Calculated properties

Crystal & Space group & Case & experiment & Theory & Result \\
\hline
InGaS2 & - & sheet, two layers, turned 180°, S over Ga & - & PBE+D3(BJ) & a-axis lattice constant 3.726 Å; nearest-neighbor distance averaged over all atoms 2.446 Å; distance between the outermost atomic planes 12.90 Å; center-to-center interlayer distance 7.952 Å \\
CeCu2SiGe & I4mm & - & - & DFT-PBE & a-axis lattice constant 4.124 Å; unit-cell edge length c 10.02 Å; density 7.168 g cm⁻³; nearest-neighbor distance averaged over all atoms 2.552 Å; average bond length from Ce to its 16 closest atoms 3.202 Å \\
MoGeSi & I4mm & - & - & DFT-PBE & a-axis lattice constant 3.277 Å; unit-cell edge length c 8.083 Å; density 7.522 g cm⁻³; nearest-neighbor distance averaged over all atoms 2.638 Å; average bond length from Mo to its 10 closest atoms 2.678 Å \\
HfMoN2 & P-6m2 & - & - & DFT-PBE & a-axis lattice constant 2.958 Å; unit-cell edge length c 5.823 Å; density 11.38 g cm⁻³; nearest-neighbor distance averaged over all atoms 2.211 Å; average bond length from Hf to its 6 closest atoms 2.316 Å \\
molybdenum(IV) telluride & - & 2D sheet, parallel-stacked bilayer with Te in the hollow position & - & rev-vdW-DF2 & a-axis lattice constant 3.534 Å; nearest-neighbor distance averaged over all atoms 2.730 Å; distance between the outermost atomic planes 10.69 Å; center-to-center interlayer distance 7.066 Å \\
LiAg3 & I4/mmm & - & - & DFT-r2SCAN & a-axis lattice constant 4.038 Å; unit-cell edge length c 8.124 Å; density 8.289 g cm⁻³; nearest-neighbor distance averaged over all atoms 2.855 Å; average bond length from Ag to its 12 closest atoms 2.861 Å \\
InGaSb2 & P3m1 & - & - & DFT-PBE & a-axis lattice constant 4.533 Å; unit-cell edge length c 7.476 Å; density 5.343 g cm⁻³; nearest-neighbor distance averaged over all atoms 2.745 Å; average bond length from In to its 4 closest atoms 2.835 Å \\
MgHgO2 & P3m1 & - & - & DFT-PBEsol & a-axis lattice constant 3.371 Å; unit-cell edge length c 5.828 Å; density 7.436 g cm⁻³; nearest-neighbor distance averaged over all atoms 2.028 Å; average bond length from Mg to its 4 closest atoms 2.003 Å \\
manganese disulphide & - & 2D sheet, bilayer, 180° twist, S on top of S & - & PBE+D3(BJ) & a-axis lattice constant 3.283 Å; nearest-neighbor distance averaged over all atoms 2.320 Å; distance between the outermost atomic planes 8.834 Å; center-to-center interlayer distance 6.154 Å \\
Ca2AsH & P4/mmm & - & - & DFT-PBEsol & a-axis lattice constant 4.709 Å; unit-cell edge length c 3.842 Å; density 3.042 g cm⁻³; nearest-neighbor distance averaged over all atoms 2.525 Å; average bond length from Ca to its 2 closest atoms 2.354 Å \\
tungsten(IV) sulfide & P63/mmc & - & a = 3.153, c = 12.323 Å (2H, X-ray diffraction), density = 7.6 g/cm³ (hexagonal, 298 K) & PBE+D3(BJ) & a-axis lattice constant 3.154 Å; unit-cell edge length c 12.14 Å; density 7.873 g cm⁻³; nearest-neighbor distance averaged over all atoms 2.407 Å; average bond length from S to its 3 closest atoms 2.407 Å \\
sodium tetraiodoindate & P3m1 & - & - & PBE+D3(BJ) & a-axis lattice constant 4.329 Å; unit-cell edge length c 12.81 Å; density 5.155 g cm⁻³; nearest-neighbor distance averaged over all atoms 3.091 Å; average bond length from Na to its 6 closest atoms 3.122 Å \\
chalcopyrite copper aluminum selenide & - & - & a = 5.6 Å (chalcopyrite, 300 K), density = 4.7 g/cm³ (chalcopyrite) & DFT-PBE & a-axis lattice constant 5.647 Å; unit-cell edge length c 11.16 Å; density 4.639 g cm⁻³; nearest-neighbor distance averaged over all atoms 2.433 Å; average bond length from Cu to its 4 closest atoms 2.440 Å \\
ThAg2 & P6/mmm & - & a = 4.837, c = 3.353 Å (AlB2 type) & DFT-r2SCAN & a-axis lattice constant 4.872 Å; unit-cell edge length c 3.339 Å; density 10.84 g cm⁻³; nearest-neighbor distance averaged over all atoms 2.965 Å; average bond length from Th to its 14 closest atoms 3.280 Å \\
silicon(IV) oxide & Fd-3m & - & a = 7.16 Å (α-cristobalite (cubic), high-temperature cubic form), density = 2.2 g/cm³ (β-cristobalite (high), high-temperature phase) & DFT (LDA) & a-axis lattice constant 7.385 Å; density 1.982 g cm⁻³; nearest-neighbor distance averaged over all atoms 1.599 Å; average bond length from Si to its 4 closest atoms 1.599 Å \\
cobalt(IV) oxide & - & 2D sheet, bilayer, parallel stacking, O over O & - & PBE+D3(BJ) & a-axis lattice constant 2.805 Å; nearest-neighbor distance averaged over all atoms 1.871 Å; distance between the outermost atomic planes 6.618 Å; center-to-center interlayer distance 4.742 Å \\
vanadium(IV) sulfide & - & 2D sheet, bilayer, parallel stacking, S over S & - & PBE+D3(BJ) & a-axis lattice constant 3.133 Å; nearest-neighbor distance averaged over all atoms 2.333 Å; distance between the outermost atomic planes 9.182 Å; center-to-center interlayer distance 6.222 Å \\
In2SeS & - & 2D sheet, bilayer, 180° twist, Se on top of In & - & PBE+D3(BJ) & a-axis lattice constant 3.951 Å; nearest-neighbor distance averaged over all atoms 2.598 Å; distance between the outermost atomic planes 13.54 Å; center-to-center interlayer distance 8.255 Å \\
tantalum(IV) selenide & - & 2D sheet, bilayer, 180° twist, Se on top of Ta & - & PBE+D3(BJ) & a-axis lattice constant 3.431 Å; nearest-neighbor distance averaged over all atoms 2.598 Å; distance between the outermost atomic planes 9.733 Å; center-to-center interlayer distance 6.363 Å \\
InGa2P3 & P3m1 & - & - & DFT-PBEsol & a-axis lattice constant 3.945 Å; unit-cell edge length c 9.708 Å; density 4.407 g cm⁻³; nearest-neighbor distance averaged over all atoms 2.380 Å; average bond length from In to its 4 closest atoms 2.493 Å \\
fluorite-type strontium dichloride & Fm-3m & - & a = 7 Å (cubic), density = 3.052 g/cm³ (fluorite, 300 K, X-ray density) & DFT-PBE & a-axis lattice constant 7.031 Å; density 3.030 g cm⁻³; nearest-neighbor distance averaged over all atoms 3.044 Å; average bond length from Sr to its 8 closest atoms 3.044 Å \\
MoSTe & - & 2D sheet, bilayer, 180° twist, S on top of Te & - & PBE+D3(BJ) & a-axis lattice constant 3.318 Å; nearest-neighbor distance averaged over all atoms 2.515 Å; distance between the outermost atomic planes 10.42 Å; center-to-center interlayer distance 7.031 Å \\
MgSn2Br6 & P-31m & - & - & DFT (LDA) & a-axis lattice constant 7.020 Å; unit-cell edge length c 6.208 Å; density 4.646 g cm⁻³; nearest-neighbor distance averaged over all atoms 2.715 Å; average bond length from Br to its 3 closest atoms 2.837 Å \\
LaGeSn & I-4m2 & - & - & DFT-PBE & a-axis lattice constant 4.335 Å; unit-cell edge length c 17.76 Å; density 6.573 g cm⁻³; nearest-neighbor distance averaged over all atoms 2.885 Å; average bond length from La to its 12 closest atoms 3.492 Å \\
InGa2N2Sb & Imm2 & - & - & DFT-PBEsol & a-axis lattice constant 3.185 Å; length of lattice vector b 12.17 Å; unit-cell edge length c 5.262 Å; density 6.577 g cm⁻³; nearest-neighbor distance averaged over all atoms 2.155 Å; average bond length from Ga to its 3 closest atoms 1.921 Å \\
platinum(IV) selenide & - & 2D sheet, two monolayers in the same orientation, selenium above platinum & - & PBE+D3(BJ) & a-axis lattice constant 3.705 Å; nearest-neighbor distance averaged over all atoms 2.516 Å; distance between the outermost atomic planes 8.235 Å; center-to-center interlayer distance 5.579 Å \\
tungsten(IV) selenide & - & 2D sheet, bilayer, parallel stacking, Se over Se & - & rev-vdW-DF2 & a-axis lattice constant 3.299 Å; nearest-neighbor distance averaged over all atoms 2.542 Å; distance between the outermost atomic planes 10.57 Å; center-to-center interlayer distance 7.202 Å \\
HfGe & P63/mmc & - & - & DFT-r2SCAN & a-axis lattice constant 3.803 Å; unit-cell edge length c 6.596 Å; density 10.09 g cm⁻³; nearest-neighbor distance averaged over all atoms 2.746 Å; average bond length from Hf to its 6 closest atoms 2.746 Å \\
NbS2 & - & sheet & - & PBE+D3(BJ) & a-axis lattice constant 3.335 Å; nearest-neighbor distance averaged over all atoms 2.471 Å; distance between the outermost atomic planes 3.099 Å \\
SnBiSbTe4 & - & 2D sheet, bilayer, parallel stacking, Te over Te & - & rev-vdW-DF2 & a-axis lattice constant 4.371 Å; nearest-neighbor distance averaged over all atoms 3.090 Å; distance between the outermost atomic planes 26.35 Å; center-to-center interlayer distance 15.11 Å \\
Hf2N2IBr & - & 2D sheet & - & PBE+D3(BJ) & a-axis lattice constant 3.640 Å; nearest-neighbor distance averaged over all atoms 2.416 Å; distance between the outermost atomic planes 6.732 Å \\
zirconium(III) nitride & P63/mmc & - & ZrN (cubic, Fm-3m): density = 7.32 g/cm³ (293 K) & DFT-PBE & a-axis lattice constant 3.192 Å; unit-cell edge length c 5.495 Å; density 7.207 g cm⁻³; nearest-neighbor distance averaged over all atoms 2.299 Å; average bond length from Zr to its 6 closest atoms 2.299 Å \\